Simulation summary

RbKH4N2 (Pm), +0.75% uniaxial strain along [100] / PBE+D3(BJ) (remark: doubtful) / hole conductivity effective mass (directional harmonic mean) 1.541 m_0
PbMn3V4O12 (Im-3) / DFT (LDA) / total magnetic moment per atom 0.9 Bohr magnetons per atom
TiHfSr3O7 (I4mm), under biaxial strain of -2.4% in the (001) plane / mBJ / theoretical smallest direct gap 3.273 eV
NbSn3S7Se (P3m1) / rev-vdW-DF2 / density 4.610 g/cm^3 / average nearest-neighbor distance 2.576 angstrom / unit-cell parameter a 3.626 angstrom / c lattice constant 23.80 angstrom / average distance from the Nb site to its 6 nearest neighbors 2.534 angstrom
L12 Pd3La, (001) biaxial strain, ε_∥ = -3%, ε_⊥ = 0 / DFT (PBEsol) / Fermi-surface average of v_F 7.566 10⁵ m/s / strain energy per atom 32.60 meV atom⁻¹ / mean in-plane normal stress in the tension-positive convention -10.50 GPa
SnGeO2 (Aem2) / rev-vdW-DF2 / unit-cell parameter a 11.59 angstrom / b 4.704 angstrom / c lattice constant 4.879 angstrom / density 5.578 g/cm^3 / average nearest-neighbor distance 1.988 angstrom
MoCrC2S2 (P2/m) / PET-OMat-S (machine-learned potential) / enthalpy of formation 0.5 eV per atom
ZrLa2PbO6 (P21/c) / SevenNet-0+D3(BJ) (machine-learned potential) (remark: without LO-TO splitting) / highest phonon wavenumber at q = 0 (without LO–TO splitting) 665 cm-1
TiMo3CN3 (P3m1), +2.25% shear strain between [1-100] and [0001] / DFT (PBEsol) / theoretical E_gap 0.0 eV
GeSSe, sheet / DFT (r2SCAN) / hole conductivity effective mass (directional harmonic mean) 0.361 m_0
SnS, ultrathin sheet, +3.2% uniaxial strain along the shortest lattice vector / GLLB-SC (remark: doubtful: the k-points may have missed a band edge, or a crossing of bands) / theoretical E_gap 2.0 eV
BiSbSe3, ultrathin sheet / DFT (PBEsol) / electron affinity (EA) 5.1 eV
ZnSiN2 (R3m) / PBEsol+D3(BJ) (remark: doubtful: it includes the strain energy of another functional's geometry) / enthalpy of formation -0.8 eV per atom
GaN (P63/mmc) / WC / m_e* 0.20 m_0; vs experiment: GaN (wurtzite, P63mc): electron mass = 0.23 m_e (infrared spectroscopy)
WSSe, ultrathin sheet, biaxially strained in plane by +1.5% / DFT (PBE) / strain energy per atom 6.624 meV atom⁻¹ / mean in-plane stress (σ_xx + σ_yy)/2 (negative in compression) 2.281 N/m
TiSi2O6 (C222), under biaxial strain of -1% in the (001) plane / DFT (PBE) / cell volume per atom 16 Å3/atom